According to r2SCAN, FeCo2Ni2 (I4mm) has a lowest Γ-point phonon frequency excluding acoustic modes (imaginary reported as negative) of 114.7 cm^-1.
According to r2SCAN, the LaCu2GaSn(1 0 0) surface (#129) (8.7 Å film) (remark: doubtful: the cells may differ in a second way, such as a distortion that only some of them made, so their differences needn't come from the stated change) has an E_surf of 1.22 J/m².
According to r2SCAN, Ir5Pt3Ni2 (#8) (remark: doubtful: it includes the strain energy of another functional's geometry) has a mixing enthalpy with respect to R-3m Ir4Ni and R-3m Pt4Ni of 64.48 meV/atom.
According to MACE-MPA-0 (machine-learned potential), a neutral bromine-on-chlorine antisite in Rb2HfClBr5 (#107) (36-atom cell, from the pure elements) has an energy of formation of 0.46 eV.
According to SCAN+rVV10, HfZr5O6 (P-62m) has a ΔEf of -3.02 eV/atom.
According to PBEsol, the TiVWMn(1 1 0) surface (#216) (8.5 Å film) has an electron work function of 4.66 eV.
According to r2SCAN+rVV10, antimony replacing cobalt in wurtz-kesterite Li2CoSnS4 (1 in 4) has a calculated largest spacing between adjacent energy levels near the Fermi level of 0.853 eV and a calculated energy of the lowest unoccupied state relative to the highest occupied state of 0.359 eV. When undoped Li2CoSnS4 (monoclinic, Pc) is measured, the band gap is 2.42 eV.
At the HSE06 level, Ti3Mn8Al (P3m1) shows a N(E) within ~0.4 eV of EF of 0.677 states/eV per atom.
According to optB88-vdW, a neutral Zn-on-Pd antisite (next to 8 Pd and 4 Zn) in Pd8Zn2As (Immm) (33-atom cell, from the pure elements) (remark: doubtful: it includes the strain energy of another functional's geometry) has an energy of formation of -0.77 eV.
At the PBEsol level, Sr3CaCu2Sb2 (#115) (remark: doubtful: the gap is so narrow that the bands may be crossed or inverted) shows a calculated bandgap of 0.13 eV.
At the mBEEF level, a film with its surfaces parallel to the (110) planes of Sc5GeS4 (about 12 Å thick ({210} on the underlying cubic axes), with Lu for the outermost Sc) shows a N(E) within ~0.2 eV of EF of 0.461 states/eV per atom.
At the HSE06 level, the AlBN2(0 1 0) surface (#7) (11.3 Å film) shows a calculated minimum direct energy gap of 4.524 eV.
According to HSE06, a neutral vacancy on the arsenic sublattice in InGaAsSb (#31) (32-atom cell, from the pure elements) (remark: doubtful: it includes the strain energy of another functional's geometry) has an energy of formation of 3.22 eV.
At the r2SCAN level, the (100) surface of CeS2 (P4/nmm) (12.0 Å film) shows a CBM depth below vacuum of 6.31 eV.
According to PBEsol, Ba2CN2BrCl (#1) (remark: doubtful: it relaxed to a cell whose proportions differ from the given one's by over 8%) has an electron effective mass m* of 0.45 m0.
According to r2SCAN+D4, nitrogen replacing oxygen (site 2 of 5) in La2BiO5 (#5) (1 in 20) has a total magnetization of the cell of 1 μB and a largest atomic spin magnetic moment of 0.768 μB.
At the HSE06 level, Lu3TeSe2H3 (#155) shows a ΔEf of -1.40 eV/atom.
According to PET-OMat-S (machine-learned potential), Y3Te2S2 (#12) has a V/N of 28.0 A^3/atom.
At the PBEsol level, Fe5PtPdNi3 (#99) (remark: without LO-TO splitting) shows an ω_max(Γ) of 291 cm^-1.
According to HSE06, a 2D sheet of SnO (tin monoxide) (#29) (1 layer) has a calculated bandgap of 3.53 eV. Measurements on SnO (P4/nmm) find an optical gap of 4.2 eV (nanostructure, 1 layer, electron energy-loss onset).
At the PBEsol level, the Cd2STe(11-20) surface (#160) (8.7 Å film) shows a calculated bandgap of 1.43 eV.
According to HSE12s, FrLiHgSe2 (#119) has a calculated largest spacing between adjacent energy levels near the Fermi level of 1.653 eV and a calculated energy of the lowest unoccupied state relative to the highest occupied state of 1.653 eV.
At the r2SCAN+rVV10 level, a neutral lanthanum-on-cobalt antisite in LaCoGa6 (#123) (32-atom cell) shows a N(E) within ~0.4 eV of EF of 0.389 states/eV per atom.
At the r2SCAN level, the La2ScTe2S2(1 0 0) surface (#139) (11.9 Å film) shows a mean nearest-neighbour (NN) spacing of 2.745 Å, a z_max − z_min of the slab's atomic positions of 10.06 Å and a minimum nearest-neighbour distance of 2.396 Å.